First-principles data

Calculations on monoclinic manganese iron gallium fluoride (MnFeGa2F10) [No. 12] with LDA yield a maximum atom-resolved spin moment of 4.650 μ_B.

Calculations on tetragonal ordered Mg0.5Zn0.5O [No. 115] (at 5 GPa) with r²SCAN+D3(BJ) yield a theoretical direct band gap of 2.669 eV. When Mg0.5Zn0.5O (alloy, P63mc) is measured, the band gap is 4.5 eV (film).

With r2SCAN, we obtain for a two-dimensional crystal of InSb3Te6 (remark: doubtful) an EA of 4.84 eV.

With PBE, we obtain for monoclinic magnesium zinc oxide (MgZn6O7) [No. 8] (+0.5% biaxial strain in the (001) plane) a d_max from O to its first coordination shell of 2.012 Å and a lattice strain Δd/d_0 of the (001) planes of -0.624 %.

Calculations on tetragonal sodium copper sulfide (NaCuS) [No. 129] (+3% biaxial strain in the (001) plane, other dimensions held) with r2SCAN yield a lowest ω_opt(Γ) (< 0 if imaginary) of 60.40 cm^-1.

Calculations on orthorhombic intermetallic FeCoPtNi [No. 47] (+3% shear strain between [010] and [100]) with LDA yield a net magnetic moment μ of 1.31 μB per atom. When unstrained FeCoPtNi (alloy, Fm-3m) is measured, the saturation moment per atom is 1.452 μB (50 K, isothermal magnetization).

Calculations on MgGe2ZrO5 [P3m1] with LDA (remark: doubtful: it includes the strain energy of another functional's geometry) yield a formation energy per atom of -2.26 eV per atom.

Calculations on anatase O2Ti with LDA yield a lowest ω_opt(Γ) (< 0 if imaginary) of 153.1 cm^-1, an average high-frequency dielectric constant of 6.673, a n_∞ (orientational average) of 2.583 and an optical anisotropy Δn (n_e − n_o) of -0.117. In the lab, it shows an electronic permittivity of 6.25 (anatase, single crystal, from square of refractive index), a refractive index of 2.6 (anatase, at 589 nm, single value) and a size of the birefringence of 0.07 (anatase, single crystal, at 589 nm).